With DFT (r2SCAN), we obtain for hexagonal Tc₃N (P6̄m2) an incompressibility of 356 GPa.
Calculations on Cs4HgCdSn2 (C2/m) with r2SCAN+rVV10 yield an incompressibility of 13 GPa.
Calculations on orthorhombic Hf₃ON (Fddd) with DFT (PBEsol) yield an incompressibility of 207 GPa.
With DFT (r2SCAN), we obtain for monoclinic GeWO₄ (C2/m) an incompressibility of 278 GPa.
With DFT (r2SCAN), we obtain for cubic ordered Mg₀.₅Cd₀.₅Ag₃ (Fm3̄m) an incompressibility of 92 GPa.
Calculations on orthorhombic YTlSiO₄ (Pnma) with DFT (r2SCAN) yield an incompressibility of 107 GPa.
With r2SCAN+U, we obtain for Cu2O (Pn-3m) an incompressibility of 120 GPa. When it is measured, the bulk modulus is 114.4 GPa (cubic cuprite-type).
With r2SCAN+rVV10, we obtain for Ge3TeSe2 (P-3m1) an incompressibility of 31 GPa.
With r2SCAN+rVV10, we obtain for K2NaSb (F-43m) an incompressibility of 19 GPa.
Calculations on Y2MoO6 (C2/c) with DFT (r2SCAN) yield an incompressibility of 126 GPa.
Calculations on PaRhGe (Pnma) with DFT (r2SCAN) yield an incompressibility of 144 GPa.
Calculations on Co7Ni8Ga (P4/mmm) with DFT (r2SCAN) yield an incompressibility of 212 GPa.
With r2SCAN+U, we obtain for monoclinic NbCuO₃ (C2/m) an incompressibility of 54 GPa.
With DFT (r2SCAN), we obtain for rhombohedral NbMgO₃ (R3c) an incompressibility of 185 GPa.
Calculations on SrBiScHfO6 (Pc) with DFT (r2SCAN) yield an incompressibility of 110 GPa.
Calculations on orthorhombic Pt₂GeO₆ (Pnnm) with DFT (r2SCAN) yield an incompressibility of 239 GPa.